Computed values

1. paraelectric SbSI in Pnma, #62, +2.4% uniaxial strain along [010], other dimensions held: r2SCAN+rVV10 strain energy 3.244 meV per atom, uniaxial stress (tension positive) 1.455 GPa
2. PbSi2C2Sn in P3m1: PET-OMat-S (machine-learned potential) atomic volume 17.1 Å³/atom
3. stumpflite (PtSb), -2% biaxial strain in the (0001) plane: r2SCAN meta-GGA atomic volume 20.5 Å³/atom; vs expt.: unstrained PtSb (P63/mmc): volume 20.10 Å³/atom (diffraction)
4. Pd5Ti in F-43m, #216: MACE-MPA-0 (machine-learned potential) formation energy per atom -0.16 eV atom⁻¹
5. Al3Ga4P7 in Cm, #8, on the lattice of Ga4Al3As7: DFT (PBEsol) theoretical direct band gap 1.138 eV
6. PtCo3Si4 in R3, #146: GFN1-xTB (tight binding) bulk elastic modulus 146 GPa
7. CaBaHfZrO6 in Pm: HSE06@PBE theoretical direct band gap 5.541 eV
8. Co3IrSi8 in Cmmm: SevenNet-l3i5 (machine-learned potential) bulk elastic modulus 166 GPa
9. ZnSnO2 in R3m, #160: DFT (PBEsol) theoretical E_gap 0.39 eV
10. HgZn3Te4 in P3m1, +1.5% biaxial strain in the (11-20) plane: r2SCAN+D3(BJ) theoretical direct band gap 0.696 eV
11. ordered Zr0.5Ti0.5O2 in Cmmm, #65, -0.8% biaxial strain in the (100) plane: DFT (PBEsol) atomic volume 11.4 Å³/atom
12. InAgBa6 in P-6m2, #187, at 0.5 GPa: DFT (PBEsol) electronic density of states near the Fermi level (within about 0.2 eV) 1.394 states/eV per atom
13. MgO, sheet: DFT (PBE) electron affinity (EA) 2.00 eV
14. ordered GaAs0.25Sb0.75 in P-43m, #215: DFT (PBEsol) lowest zone-centre optic mode frequency (negative when imaginary) 54.56 1/cm
15. SnSiO4 in P63mc: r2SCAN+rVV10 lowest zone-centre optic mode frequency (negative when imaginary) -122.7 1/cm
16. CdMnTe2 in I-42d: r2SCAN meta-GGA (remark: not the ground state; doubtful: it includes the strain energy of another functional's geometry) formation energy per atom -0.57 eV atom⁻¹
17. Ga2InBN4 in Cm, #8: DFT (PBEsol) ⟨d_NN⟩ (Ga site, 4-fold coordination) 1.950 angstrom
18. HfSiO4 in Cmmm, #65, +2.4% biaxial strain in the (001) plane: HSE06 hybrid DFT theoretical E_gap 3.29 eV; vs expt.: unstrained HfSiO4 (amorphous): band gap 6.0 eV
19. β-V2Mn2O7 in C2/m, #12: DFT (PBE) atomic volume 12.6 Å³/atom; vs expt.: volume 12.85 Å³/atom (diffraction)
20. Cu10LaNa in P6/mmm, #191, on the lattice of NaLaPd10: DFT (PBEsol) mean nearest-neighbour distance 2.716 angstrom, average distance from the Cu site to its first coordination shell 2.656 angstrom
21. Ni7Pt2Fe3 in Pmmm, #47: DFT (PBEsol) electronic density of states near the Fermi level (within about 0.4 eV) 0.885 states/eV per atom, spin polarisation near the Fermi level -55.31 %, highest spin magnetic moment among all atomic sites 3.069 Bohr magnetons
22. body-centered cubic Mo: rSCAN electronic density of states near the Fermi level (within about 0.2 eV) 0.573 states/eV per atom, average band velocity magnitude at E_F 8.370 10⁵ m/s
23. AlB3As4 in P-43m, #215: DFT (PBEsol) lowest zone-centre optic mode frequency (negative when imaginary) 138.7 1/cm
24. NbLuO4 in P2_1, #4: r2SCAN meta-GGA (remark: doubtful) harmonic average of the effective mass of holes over crystal directions 2.288 m₀
25. MoSSe in P-6m2, #187, +4.5% shear strain between [11-20] and [1-100]: PBE+D3(BJ) conduction-band effective mass 0.64 m₀
26. Ni2FeMn in Pmmm, #47, -2% biaxial strain in the (001) plane: MEAM (force field) strain energy 8.881 meV per atom, average in-plane stress (tensile positive) -6.208 GPa
27. defect chalcopyrite Ga2CdS4 in I-4, #82, +1.5% uniaxial strain along [100]: HSE06@PBE theoretical E_gap 3.13 eV; vs expt.: unstrained Ga2CdS4 (I-4): band gap 3.44 eV
28. LaMn2Co3 in P6/mmm: DFT (PBEsol) (remark: doubtful) magnetic moment per atom 1.13 μ_B/atom
29. CdBaOSe in Pm, #6, on the lattice of BaHgOSe: DFT (PBE) mean nearest-neighbour distance 2.447 angstrom
30. ReSnSe4 in P-3m1, #164, at 0.5 GPa: DFT-LDA electronic density of states near the Fermi level (within about 0.2 eV) 0.511 states/eV per atom, spin polarisation near the Fermi level 38.18 %, highest spin magnetic moment among all atomic sites 0.810 Bohr magnetons
31. Ta2VCN2 in Amm2: PET-MAD-S 1.6 (machine-learned potential) polycrystalline shear modulus in the Voigt-Reuss-Hill approximation 182.9 GPa, VRH Young's modulus 455.5 GPa
32. W2MoN3 in P-6m2: DFT (PBEsol) bulk elastic modulus 385 GPa